Task: estimate the r2SCAN+rVV10 result for the Ta₈Zn(100) surface [I4/mmm].
Answer: surface energy γ 2.89 J/m2

Q: What does HSE06 hybrid DFT give for SrLa₂O₄ [Pnma]?
A: The theoretical energy gap is 4.71 eV.

Task: estimate the r2SCAN meta-GGA result for the K₂Nb₃F₉(11̄0) surface [P1̄].
Answer: surface energy γ 0.17 J/m2

Q: What does r2SCAN meta-GGA give for CaAgF₄ [I4/mcm]?
A: The atomic volume is 13.7 A^3/atom.

Task: estimate the r2SCAN+rVV10 result for LiSbF₆ [Fm3̄m].
Answer: ρ 3.46 g/cc, signed distance to the hull of all other phases (positive above) 29 meV per atom and cohesive energy 3.97 eV per atom

Q: What does r2SCAN+rVV10 give for the AlSbI₆(211̄) surface [P2₁/m]?
A: The surface energy γ is 0.10 J/m2.

Task: estimate the r2SCAN meta-GGA result for MgHf2Ni9 [R-3m].
Answer: net magnetic moment μ 0.11 μ_B/atom

Q: What does r2SCAN+rVV10 give for the (111) surface of spinel MgSc2Se4 [Fd-3m]?
A: The surface energy γ is 0.83 J/m2.

In the lab, Mn3Ge (hexagonal kagome, antiferromagnetic, P63/mmc) shows a bulk modulus of 65.9 GPa (single crystal, 300 K, resonant ultrasound spectroscopy).
Q: What does r2SCAN meta-GGA give for tetragonal Mn₃Ge?
A: The bulk modulus is 122 GPa.

Q: What does r2SCAN meta-GGA give for the MgPtIn(110) surface [F4̄3m]?
A: The surface energy γ is 0.99 J/m2.

Q: What does r2SCAN+rVV10 give for Ca₄Bi₂O₉ [P3̄c1]?
A: The bulk modulus is 114 GPa.

Q: What does the study of a defect (r2SCAN, against HSE06's band edges) give for cobalt on the silicon site (Co_Si) in Ag₂CdSiTeS₃ [Cm]?
A: The defect formation energy E_f (EF at midgap, most favorable chemical potentials) is 0.74 eV.

Q: What does r2SCAN meta-GGA give for Pd₇SnSb₂ [I4/mmm]?
A: The elastic shear modulus is 44 GPa and the tensile modulus is 120 GPa.

Task: estimate the the study of a defect in DD-RSH-CAM (with r2SCAN+rVV10's lattice and size correction) result for the oxygen interstitial (Oᵢ) in InAsS₃ [Cmc2₁].
Answer: acceptor charge transition level (CTL) of the defect above EV in DD-RSH-CAM 1.32 eV and DD-RSH-CAM energy separation between the deepest defect level and the nearer of the VBM and CBM 0.17 eV

Task: estimate the r2SCAN meta-GGA result for Mn₄FeC₂ [C2].
Answer: atomic volume 10.2 A^3/atom

Task: estimate the the study of adsorption in HSE06 (starting from r2SCAN's structures) result for the CaCuAs₂(410) surface [Pnma].
Answer: H adsorption energy (HSE06) -0.09 eV

Task: estimate the r2SCAN meta-GGA result for Mn6Si2B [P-62m].
Answer: ρ 6.12 g/cc, signed distance to the hull of all other phases (positive above) 38 meV per atom, cohesive energy 4.19 eV per atom and N(EF) 0.44 per eV per atom

Task: estimate the a fit to the RPA's screening (on r2SCAN's bands) result for LiAsN₂ [Pna2₁].
Answer: inverse screening radius 1.36 Å⁻¹

Q: What does a hydrogen-like model (on r2SCAN+rVV10's band mass) give for sulfur on the arsenic site (S_As) in ordered InAs₀.₇₅P₀.₂₅ [Pmm2] (remark: a hydrogen-like estimate)?
A: The donor ionisation energy EC − ED calculated with HSE06 is 0.00 eV and the HSE06 energy separation between the deepest defect level and the nearest band edge is 0.00 eV.

As measured, Al2O3 (R-3c) has a volume of 8.47 Å³/atom (300 K, diffraction).
Task: estimate the HSE06 hybrid DFT result for corundum (Al₂O₃).
Answer: atomic volume 8.5 A^3/atom

Q: What does r2SCAN meta-GGA give for LaGaTe₂ [Cmcm] (elements: metals)?
A: The ΔE for the lowest-energy site swap of two unlike atoms is 2.15 eV.

Q: What does r2SCAN+rVV10 give for a neutral tellurium vacancy (V_Te) in Tm₅Te₈ [C2/m] (remark: 4f moments left out)?
A: The net moment change per monovacancy (ΔM_vac) is 0.00 μ_B.

Q: What does r2SCAN+rVV10 give for Ba₃In₂Sn₃ [Cmcm]?
A: The Wulff-shape surface energy Σγ_hkl A_hkl/ΣA_hkl is 0.64 J/m2, the flatness of the Wulff construction is 1.07, the elongation ratio of the Wulff shape is 1.04, the sphericity of the Wulff shape is 0.94 and the energy of formation of a 5 nm nanocrystal is -0.547 eV per atom.

Q: What does r2SCAN+rVV10 give for SrAs₂P [C2/m]?
A: The atomic volume is 24.0 A^3/atom.